Calculated properties

Q: What does DFT (PBE) give for Pb2Zn2TeSe3 [Fmm2, orthorhombic] (remark: without LO-TO splitting)?
A: The maximum zone-center phonon frequency (no LO-TO splitting) is 184 cm^-1.

Q: What does DFT (PBEsol) give for HfTiB2 [Pmc21, orthorhombic] (under uniaxial strain of -2% in the [100] direction)?
A: The calculated Eg is 0.00 eV.

Task: estimate the LAK result for 2H-InCuO2 [P63/mmc] (at 3 GPa).
Answer: calculated Eg 0.79 eV

Measurements on Si (Fd-3m) find a volume of 20.02 Å³/atom (298 K, diffraction).
Task: estimate the CHGNet 0.3.0 (machine-learned potential) result for 4H-Si [P63/mmc].
Answer: atomic volume 20.3 Å³ per atom

Q: What does PBE+D3(BJ) give for MoAsBr [R3m, rhombohedral] (P = 2 GPa)?
A: The min. optical phonon freq. at Γ (imag. as negative) is 147.7 cm^-1.

Q: What does DFT (PBEsol) give for AgNbO3 [Pm-3m, cubic] (same cell size and shape as AgWO3)?
A: The mean nearest-neighbor separation is 2.109 Å and the Nb-site bond length averaged over the 6 nearest neighbours is 1.948 Å.

When SiC (F-43m) is measured, the Debye temperature is 1200 K (3C). When SiC (phase not stated) is measured, the transverse speed of sound is 7750 m/s (ceramic, ultrasonic pulse-echo).
Task: estimate the PET-OMat-S (machine-learned potential) result for 3C-SiC [F-43m, cubic].
Answer: polycrystalline transverse sound velocity 7.640 km/s and θD^el 1143 K

Task: estimate the DFT (PBE) result for NaCoPd2Si2 [Imm2].
Answer: cell length a 6.948 Å, b 9.274 Å and unit-cell edge length c 5.804 Å